Compound; Symmetry; Case; Method; Calculated direct band gap [eV]; measured
ordered Cd₀.₅Zn₀.₅S; P4̄m2, no. 115; -; PBEsol+D3(BJ)+SOC; 1.337; -
LiI; Fm-3m; -1.5% biaxial strain in the (001) plane; HSE06@PBE; 5.514; unstrained LiI (Fm-3m): band gap = 6.4 eV
antifluorite dilithium telluride; -; -; PBE+D3(BJ); 3.412; -
cubic boron monoarsenide; -; +1.6% biaxial strain in the (111) plane; PBEsol; 3.038; unstrained BAs (F-43m): smallest direct gap = 4.12 eV (298 K, ellipsometry)
Zn2SSe; P-4m2; +4.5% biaxial strain in the (001) plane; GW (G0W0 from PBE); 2.347; -
Be₂C (diberyllium carbide); Fm3̄m, no. 225; +3% biaxial strain in the (001) plane, other dimensions held; HSE06@PBE; 4.524; -
cooperite (platinous sulfide); -; at 5 GPa; PBE; 0.457; PtS (P42/mmc) at ambient pressure: optical gap = 0.8 eV (300 K, direct)
rock salt strontium monoselenide; Fm3̄m, no. 225; +3% biaxial strain in the (001) plane, other dimensions held; optB88-vdW; 2.577; unstrained SrSe (NaCl structure, Fm-3m): smallest direct gap = 4.47 eV (2 K, at X)
hexagonal Na3P; P63/mmc; -; GW (G0W0 from PBE); 1.012; -
α-rhombohedral elemental boron; -; -; HSE06; 2.502; B (amorphous): smallest direct gap = 2.08 eV (298 K, onset of direct absorption, tentative assignment, 0.37 um film, optical absorption)
wurtzite aluminium nitride; P6₃mc, no. 186; +1.5% uniaxial strain along [11-20]; TPSS; 4.038; unstrained AlN (wurtzite, P63mc): band gap = 6.1 eV (0 K)
zincite (zinc monoxide); -; +3.6% biaxial strain in the (0001) plane; HSE06@PBE; 2.568; unstrained ZnO (P63mc): band gap = 3.44 eV
2H-carborundum; P6₃mc, no. 186; +2.25% shear strain between [0001] and [11-20]; GW (G0W0 from PBE); 4.998; unstrained SiC (cubic, F-43m): smallest direct gap = 6.0 eV (300 K)
rhombohedral potassium metaniobate; R3m, no. 160; +0.5% uniaxial strain along [0001]; PBE; 3.422; -
zinc-blende GaP; F-43m; at 0.5 GPa; HSE06@PBE; 2.838; GaP (F-43m) at ambient pressure: smallest direct gap = 2.78 eV (E0 end point of the alloy series)
cubic cadmium(II) telluride; -; +2% biaxial strain in the (001) plane; RPBE; 0.763; unstrained CdTe (F-43m): band gap = 1.5 eV (bulk)
rock salt lithium fluoride; -; at 1.5 GPa; GW (G0W0 from PBEsol); 13.67; LiF (Fm-3m) at ambient pressure: band gap = 14.2 eV
BN; F-43m; +3.6% uniaxial strain along [001], other dimensions held; PBEsol; 8.441; BN (hexagonal (layered), P63/mmc): smallest direct gap = 6.42 eV (film, 300 K, photocurrent excitation spectroscopy)
cubic scandium(III) fluoride; -; -; HSE03; 8.938; -
cubic diamond (carbon); -; at 9 GPa; GW (G0W0 from PBE); 7.503; C (diamond, Fd-3m) at ambient pressure: smallest direct gap = 7.3 eV (298 K)
AlSb (aluminium antimonide); F4̄3m, no. 216; +1.5% uniaxial strain along [001]; GW (G0W0 from PBE); 2.254; unstrained AlSb (zincblende, F-43m): smallest direct gap = 2.22 eV
RbCaAs; P4/nmm, no. 129; -; rev-vdW-DF2; 1.437; -
NaCl-type barium monoselenide; -; at 1 GPa; GW (G0W0 from PBE); 3.249; BaSe (NaCl type, Fm-3m) at ambient pressure: smallest direct gap = 3.66 eV (single crystal, 2 K, direct gap at X point)
InAlP2; P3m1; -; HSE06@PBE; 2.416; Al0.5In0.5P (alloy, F-43m): smallest direct gap = 2.69 eV (film, 5 K)